DFT results

* monoclinic W3MnLi2O12 (P2/c): r²SCAN+U volume 10.5 Å³/atom
* triclinic Sn2CdHgLi4S8 (P1): r²SCAN+rVV10 volume 23.1 Å³/atom
* Ti3W4C7 (P63/mmc): r2SCAN volume 10.2 Å³/atom
* orthorhombic TiMnYO4F (Pnma): HSE06 volume 13.5 Å³/atom
* trigonal CuIr2Ru2 (P-3m1): r2SCAN volume 13.5 Å³/atom
* MgWO4 (C2/m): r2SCAN volume 13.4 Å³/atom; vs experiment: MgWO4 (P2/c): volume = 11.00 Å³/atom (diffraction)
* cubic NiI2O6 (Pa-3): r²SCAN+U volume 15.7 Å³/atom
* cubic HgK2Te (Fm-3m): r²SCAN+rVV10 volume 34.4 Å³/atom
* Sr6Bi3O (Cmc21): r²SCAN+rVV10 volume 39.1 Å³/atom
* (NH4)2Cd(NH3)2(C2O4)Cl2 (P2/c): r²SCAN+rVV10 volume 9.4 Å³/atom
* Ca3Cu2Al2O5S2 (I4/mmm): r2SCAN volume 12.5 Å³/atom
* orthorhombic Pd5Ni (Cmmm): r2SCAN volume 14.4 Å³/atom
* tetragonal Co6Gd2Ba2B6Br (I4/mmm): r2SCAN volume 14.9 Å³/atom
* MgSe (I4/m), no spin: r²SCAN+rVV10 volume 21.1 Å³/atom
* orthorhombic AgLa3Sb2Te2 (I2_12_12_1): r²SCAN+rVV10 volume 30.5 Å³/atom
* rhombohedral Ni14Y21RbSi14Cl14 (R-3): r²SCAN+rVV10 volume 23.2 Å³/atom
* rhombohedral Zr7Sr2O16 (R-3): r2SCAN volume 12.8 Å³/atom
* rhombohedral Ge2TeI2 (R-3m): rev-vdW-DF2 volume 32.2 Å³/atom
* hexagonal Sn3Sc2Li3 (P6_3/mcm): r2SCAN volume 23.3 Å³/atom
* monoclinic CuPd3S (Cc): r2SCAN volume 14.4 Å³/atom
* trigonal CuPd2 (P-3m1): r2SCAN volume 13.9 Å³/atom
* orthorhombic Pr2SiO4Te: r2SCAN volume 16.4 Å³/atom; vs experiment: volume = 16.14 Å³/atom (diffraction)
* tetragonal PuLuO4 (I4_1/amd): r2SCAN volume 12.2 Å³/atom
* triclinic MoP2S (P-1): r2SCAN volume 18.2 Å³/atom
* tetragonal Na13K2 (P4_2/mnm): r2SCAN volume 42.2 Å³/atom
* monoclinic AcI3 (P2_1/m): r²SCAN+rVV10 volume 43.3 Å³/atom
* rhombohedral Sn2Hf8Sc2N9 (R-3m): r2SCAN volume 13.2 Å³/atom
* orthorhombic Au4HfSc (Cmmm): r2SCAN volume 18.2 Å³/atom
* tetragonal V2Ca2O7 (P4_12_12): r2SCAN volume 13.7 Å³/atom
* hexagonal Pt5Ba (P6/mmm): r2SCAN volume 19.4 Å³/atom
* cubic Rh2ZrMg (Fm-3m): PBEsol volume 15.8 Å³/atom
* orthorhombic HgCuPS4 (Pna2_1): r2SCAN volume 20.8 Å³/atom